Calculated properties

According to DFT-PBEsol, a 2D slab of BiTeCl (bismuth tellurium chloride) (+1.6% uniaxial strain along the shortest lattice vector, other dimensions fixed) (remark: without LO-TO splitting) has a highest zone-center phonon of 189 cm-1.

According to PET-OMat-S (machine-learned potential), La2Ru3Pt3B4 (lanthanum ruthenium platinum boride) in P6/mmm, #191 (remark: without LO-TO splitting) has a highest zone-center phonon of 618 cm-1.

At the DFT-PBE level, Pb5CdTe6 (lead cadmium telluride) in C2/m, #12 (+1.5% uniaxial strain parallel to [010]) (remark: without LO-TO splitting) shows a highest zone-center phonon of 111 cm-1.

At the EAM (force field) level, intermetallic Fe6Co in C2/m, #12 (remark: without LO-TO splitting) shows a highest zone-center phonon of 311 cm-1.

At the DFT-PBEsol level, CdHgZnS3 in P3m1 (remark: without LO-TO splitting) shows a highest zone-center phonon of 322 cm-1.

At the MACE-MPA-0 (machine-learned potential) level, MoN (molybdenum mononitride) in P63/mmc, #194 (under biaxial strain of +1% in the (0001) plane) (remark: without LO-TO splitting) shows a highest zone-center phonon of 613 cm-1.

According to MACE-MPA-0 (machine-learned potential), Sr2ZrSnO6 in Pmm2 (remark: without LO-TO splitting) has a highest zone-center phonon of 734 cm-1.

At the SevenNet-l3i5 (machine-learned potential) level, BiAl3O6 (bismuth aluminum oxide) in Cm, #8 (remark: without LO-TO splitting) shows a highest zone-center phonon of 753 cm-1.

Experimentally, unstrained TiO2 (anatase, I41/amd) has a highest zone-centre phonon of 639 cm⁻¹ (powder, Raman). At the DFT-PBEsol level, anatase titanium(IV) oxide (shear strain of +1.5% between the [110] and [001] directions) (remark: without LO-TO splitting) shows a highest zone-center phonon of 622 cm-1.

According to DFT-PBEsol, a 2D slab of ordered Sb2S1.5Se0.5Te (+1% uniaxial strain along the shortest lattice vector) (remark: without LO-TO splitting) has a highest zone-center phonon of 251 cm-1.

At the RPBE level, BaSr2O3 (barium strontium oxide) in P-3m1, #164 (-1% uniaxial strain parallel to [0001]) (remark: without LO-TO splitting) shows a highest zone-center phonon of 411 cm-1.

According to SevenNet-l3i5 (machine-learned potential), CuOSY in P-6m2, #187 (remark: without LO-TO splitting) has a highest zone-center phonon of 373 cm-1.

At the PET-OMat-S (machine-learned potential) level, Hf2Cr3N5 (hafnium chromium nitride) in I4/mmm, #139 (remark: not the ground state; without LO-TO splitting) shows a highest zone-center phonon of 594 cm-1.

According to rigid-ion Morse (force field), ordered Mg0.5Zn0.5GeO3 in R3, #146 (remark: without LO-TO splitting) has a highest zone-center phonon of 865 cm-1.

According to DFT (LDA), Au5HI4 in I4/mmm, #139 (remark: without LO-TO splitting) has a highest zone-center phonon of 424 cm-1.

At the PET-OMat-S+D3(BJ) (machine-learned potential) level, CdI2-type stannic selenide (under biaxial strain of +1% in the (0001) plane) (remark: without LO-TO splitting) shows a highest zone-center phonon of 235 cm-1.

According to DFT-PBEsol, La3ScN (lanthanum scandium nitride) in Pm-3m, #221 (remark: without LO-TO splitting) has a highest zone-center phonon of 258 cm-1.

According to DFT-PBEsol, In2AlSbAs2 in P3m1 (remark: without LO-TO splitting) has a highest zone-center phonon of 340 cm-1.

Measurements on unstrained NaO4I (I41/a) find a highest zone-centre phonon of 847.3 cm⁻¹ (powder, 293 K, Raman). At the PW91 level, NaO4I in I41/a (+2.4% uniaxial strain along [110]) (remark: without LO-TO splitting) shows a highest zone-center phonon of 718 cm-1.

At the PET-OMat-S (machine-learned potential) level, ordered Hf0.75Zr0.25 in Pmm2, #25 (under biaxial strain of +1.2% in the (010) plane) (remark: without LO-TO splitting) shows a highest zone-center phonon of 136 cm-1.

According to DFT-PBE, ordered PbS0.5Se0.5 in R-3m, #166 (under biaxial strain of +1.5% in the (0001) plane) (remark: without LO-TO splitting) has a highest zone-center phonon of 180 cm-1.

At the SevenNet-l3i5 (machine-learned potential) level, ordered Cd0.25Zn0.75O in C2/m, #12 (remark: without LO-TO splitting) shows a highest zone-center phonon of 474 cm-1.

At the DFT (r2SCAN) level, LaFeSi (lanthanum iron silicide) in P4/nmm, #129 ([001] axis strained by -4.5%, remaining dimensions unchanged) (remark: without LO-TO splitting) shows a highest zone-center phonon of 384 cm-1.

Experiment gives unstrained Sb2SeTe2 (rhombohedral tetradymite-type, R-3m) a highest zone-centre phonon of 168 cm⁻¹ (300 K, polarised micro-Raman). According to PBE+D3(BJ), tetradymite-type Sb2SeTe2 (under biaxial strain of -1% in the (0001) plane) (remark: without LO-TO splitting) has a highest zone-center phonon of 183 cm-1.